Calculated properties

According to r²SCAN, hexagonal MnNiGa (space group P63/mmc) has a volume of 12.9 Å³ per atom.

According to r²SCAN+U, monoclinic Fe7Tc(AsO4)8 (space group Pm, no. 6) has a volume of 12.5 Å³ per atom.

At the r²SCAN+rVV10 level, Cs2NaSbCl6 double perovskite (space group Fm-3m) shows a volume of 30.4 Å³ per atom.

At the r²SCAN+rVV10 level, orthorhombic CsTmCdTe3 (space group Cmcm, no. 63) shows a volume of 36.4 Å³ per atom. As measured, it has a volume of 36.54 Å³/atom (293 K, diffraction).